DFT results

NiRu2Ga3 in P-3m1 / GGA-PBEsol / E_f -0.38 eV per atom
LaYRu4Si4 in Cmmm / PET-OMAD-S (machine-learned potential) / VRH shear modulus G 69.70 GPa / modulus of elasticity (Hill average) 179.0 GPa / maximum zone-centre vibrational frequency of the computational cell 388.5 1/cm / formation energy referenced to the I4/mmm phases of LaRu2Si2 and YRu2Si2 5.693 meV/atom / VRH Poisson's ratio 0.284 / polycrystalline longitudinal sound velocity 5.598 km s⁻¹
rock-salt CsF in Fm-3m, at 3 GPa / GGA-PBEsol / average electron effective mass 0.56 mₑ
WC-type NbN / optB88-vdW / N(E) within ~0.2 eV of EF 0.121 states/eV per atom
NbMoAlC in P-6m2 / GGA-PBEsol / cell length a 3.051 Å / unit-cell parameter c 13.57 Å / mass per unit volume 6.913 g/cm3 / average nearest-neighbour interatomic distance 2.294 Å
D022 VAl3 in I4/mmm / r2SCAN+D3(BJ)-ATM / mean Fermi speed 2.259 10⁵ m/s
NbRuRhAl in P4mm / GGA-PBEsol (remark: without LO-TO splitting) / top zone-centre optical mode 348 1/cm
Hf3NbC4 in Pm-3m / GGA-PBE (remark: doubtful) / N(E) within ~0.4 eV of EF 0.216 states/eV per atom
LaAl2Ga2 in P-3m1 / rSCAN / N(E) within ~0.2 eV of EF 0.446 states/eV per atom
C in Fd-3m, at 12 GPa / r²SCAN / mean atomic volume 5.5 Å³ per atom; vs experimental value: C (Fd-3m) at ambient pressure: volume 5.67 Å³/atom (diffraction)
AlBAs2 in P-4m2 / GGA-PBEsol / incompressibility 96 GPa
3R-CuGaO2, biaxially strained by +1% in the (0001) plane / PET-OMAD-S (machine-learned potential) / mean atomic volume 11.1 Å³ per atom; vs experimental value: unstrained CuGaO2 (R-3m): volume 11.32 Å³/atom (diffraction)
B2 YZn in Pm-3m / GGA-PBE / N(E) within ~0.2 eV of EF 1.135 states/eV per atom / mean Fermi speed 3.025 10⁵ m/s / VRH shear modulus G 33.44 GPa / modulus of elasticity (Hill average) 84.81 GPa / elastic modulus C11 91.00 GPa / elastic modulus C12 45.90 GPa; vs experimental value: C11 99.7 GPa (single crystal, single-crystal measurement), C12 46.5 GPa (single crystal, single-crystal measurement)
alpha-B in R-3m / GW (G₀W₀@PBE) / computed bandgap 1.90 eV; vs experimental value: B (phase not stated): band gap 1.5 eV (0 K)
IrCu in P4/mmm / PET-OMAD-S (machine-learned potential) / min. optical phonon freq. at Γ (imag. as negative) 163.7 1/cm
Ruddlesden-Popper Sr2TiO4 in I4/mmm, 8 GPa / HSE / computed direct band gap 3.713 eV